We ran r2SCAN meta-GGA on the K5Te(001) surface [Pmmn] and found that its work function Φ is 1.90 eV.
When ScAsS3 [P2_1/m] is calculated with r²SCAN+rVV10, the formation energy per atom is -1.10 eV atom⁻¹.
Experiment gives Co0.75Mn0.25 (alloy, Fm-3m) a saturation moment per atom of 0.5 μB (magnetisation). When MnCo3 [I4/mmm] is calculated with r2SCAN meta-GGA, the net magnetization is 2.27 μ_B/atom.
We ran r²SCAN+U, harmonic on NiAu3O6 [P3_121] and found that its r2SCAN+U frequency of the lowest zone-center optical mode (imaginary reported as negative) is 37 cm-1, its r2SCAN+U maximum zone-center phonon frequency without the nonanalytic correction is 613 cm-1, its lowest vibrational frequency among modes that double the unit cell (r2SCAN with Hubbard U, negative for an unstable mode) is 23 cm-1, its imaginary soft-mode frequency from r2SCAN with a Hubbard U correction (most negative value, 0 if none) is 0 cm-1, its maximum phonon frequency ω_max calculated with r²SCAN+U is 634 cm-1 and its centroid of the r2SCAN+U phonon DOS is 373 cm-1.
We ran r²SCAN+rVV10 on Lu3Au3Sb4 [I-43d] (temperature: 300) and found that its largest principal value of the r2SCAN BTE lattice thermal conductivity tensor at 300 K is 1.19 W/mK, its isotopically pure average lattice thermal conductivity at 300 K (r2SCAN, BTE) is 1.22 W/mK, its proportion of heat-carrying phonon scattering due to four-phonon interactions in an r2SCAN BTE calculation at 300 K is 5.0 %, its phonon mean free path at which the normalized cumulative κL reaches 0.5 (BTE with r2SCAN, T = 300 K) is 39.9 nm, its r2SCAN phonon thermal conductivity in the a direction at 300 K from Boltzmann transport theory is 1.19 W/mK and its κph(300 K) parallel to b from the Peierls–Boltzmann equation at the r²SCAN level is 1.19 W/mK.
When Bi2ZnO6 (P42/mnm) is measured, the optical gap is 1.53 eV (diffuse reflectance). We ran HSE06 hybrid DFT on Bi2ZnO6 [P4_2/mnm] and found that its theoretical electronic band gap is 0.51 eV.
We ran r2SCAN meta-GGA on ScTi2B6 [P6/mmm] (spin-orbit: if heavy) and found that its ρel-ph (T = 300 K, lowest-resistivity direction) is 9.11 μΩ·cm, its ratio of the largest to the smallest principal resistivity is 1.60, its phonon-limited resistivity at 77 K from the Ziman formula (r2SCAN, including any spin-orbit correction) is 0.23 μΩ·cm, its temperature coefficient of the phonon-limited resistivity at 300 K (r2SCAN, with any spin-orbit correction) is 0.559 % per K, its r2SCAN Drude scattering time τ of electrons at 300 K, including any SOC correction is 27.6 fs and its unscreened free-carrier plasma energy (r2SCAN meta-GGA, any SOC correction included) is 4.12 eV.
We ran r²SCAN with independent particles and HSE06's gap, at long wavelengths on Y2Zr3Pt6Sb6 [Cm] and found that its long-wavelength birefringence in the independent-particle approximation is 0.036 and its independent-particle refractive index in the long-wavelength limit is 3.91.